Within HSE06 hybrid DFT, monoclinic ordered In0.6Al0.2Ga0.2P0.4As0.6 [#6] (uniaxial strain ∥ [001]: -1.6%) is found to have a calculated E_gap of 1.11 eV.

tetragonal Sc4TaTiCo6 [#139] was studied in SevenNet-0 (machine-learned potential), where its C44 equals 28.88 GPa, its νH equals 0.401, its polycrystalline longitudinal sound velocity equals 4.991 km s⁻¹, its polycrystalline shear wave velocity equals 2.031 km s⁻¹ and its elastic-constant Debye temperature TD equals 278.8 K.

Within PET-OMat-S (machine-learned potential), trigonal Ge6O [#162] is found to have a C11 of 67.71 GPa, a C12 of 61.13 GPa, a C13 of 60.25 GPa, a C33 of 78.59 GPa and a C44 of -9.34 GPa.

rock-salt TaN was studied in HSE06 hybrid DFT, where its average volume per atom equals 10.5 Å³ per atom. Measurements on TaN (P6/mmm) find a volume of 11.28 Å³/atom (diffraction).

trigonal YLuTi2O6 [#164] was studied in DFT (PBEsol), where its reflectance (589 nm) equals 16.48 %, its n at 589 nm equals 1.181, its 589 nm extinction coefficient equals 0.948, its n at 193 nm equals 2.498 and its 193 nm extinction coefficient equals 1.093.

MgGa2Se4 [P-42m] was studied in HSE06 hybrid DFT, where its formation energy from the elements equals -0.91 eV/atom.

Within HSE06+D3(BJ), triclinic C6H16O14 [#2] (biaxially strained by -1.5% in the (001) plane) is found to have an electron effective mass m* of 0.67 m_e.

thortveitite (Sc2Si2O7) [C2/m] was studied in DFT (PBEsol), where its formation energy from the elements equals -3.21 eV/atom.

tetragonal PtPd2Cu [#123] was studied in HSE06 hybrid DFT (remark: without LO-TO splitting), where its ω_max(Γ) equals 228 cm-1.

Within DD-RSH-CAM, cubic C6N4 [#221] is found to have a calculated E_gap of 5.59 eV.

orthorhombic N3Cl [#36] (under an applied pressure of 2 GPa) was studied in HSE06+D3 (remark: doubtful), where its mh* (harmonic average over directions) equals 5.864 m_e.

Within HSE06 hybrid DFT, hexagonal VPd3 [#194] (biaxially strained by +0.75% in the (0001) plane) is found to have a total magnetic moment per atom of 0.49 Bohr magnetons per atom.